Simulation summary

We ran revPBE on Al in Fm-3m and found that its volume is 16.3 Å³ per atom. In experiments on it, the volume is 16.60 Å³/atom (diffraction).

When zinc-blende aluminum arsenide in No. 216 ((110)-plane biaxial strain: -0.8%) is calculated with PET-OMat-S (machine-learned potential), the energy relative to the unstrained cell is 1.308 meV/atom and the mean in-plane stress, positive in tension is -1.135 GPa.

We ran optB86b-vdW on zinc-blende Si0.5Ge0.5 (pressure: 2 GPa) and found that its electron effective mass is 0.27 electron masses.

We ran PBEsol on epsilon-zirconium dihydride (pressure: 10 GPa) and found that its theoretical band gap is 0.00 eV.

We ran LDA on AlBN2 in No. 160 ((0001)-plane biaxial strain: +0.8%) and found that its theoretical smallest direct gap is 3.889 eV.

When RhNaO2 in No. 166 (lattice parameters set to CuRhO2 values) is calculated with PBEsol, the mean distance to the nearest neighbour is 1.953 Å and the mean distance from the Na site to its 2 nearest neighbours is 1.945 Å.

When In2ScYN4 in No. 119 is calculated with PBEsol, the electron effective mass is 0.20 electron masses.

We ran LDA on AlInScN3 in No. 156 and found that its formation energy is -1.19 eV per atom.

When AlB3N4 in P-43m is calculated with PBE, the volume is 7.1 Å³ per atom.

When CaAlSiH in P3m1 is calculated with rev-vdW-DF2, the volume is 17.2 Å³ per atom.

When niobium mononitride (NbN) in No. 186 is calculated with r2SCAN, the theoretical band gap is 0.00 eV. In experiments on NbN (Fm-3m), the band gap is 0 eV (a metal, no gap).

We ran HSE06@PBE on SnBr4 in I4/mmm and found that its theoretical smallest direct gap is 1.483 eV.

We ran LDA on Cu2LiGe in No. 225 and found that its density of states within about 0.2 eV of the Fermi level is 0.222 states/eV per atom and its mean Fermi velocity is 11.06 10⁵ m/s.

We ran SevenNet-0 (machine-learned potential) on palladium ditelluride (PdTe2) in No. 164 ((0001)-plane biaxial strain: +0.8%) and found that its energy relative to the unstrained cell is 0.528 meV/atom and its mean in-plane stress, positive in tension is 0.416 GPa.

When GaBPSb in P3m1 is calculated with rSCAN, the theoretical band gap is 0.86 eV.

We ran PBEsol on wurtzite aluminum nitride ((0001)-plane biaxial strain: -2.25%) and found that its theoretical smallest direct gap is 4.465 eV. In the lab, unstrained AlN (wurtzite, P63mc) shows a band gap of 6.2 eV (298 K).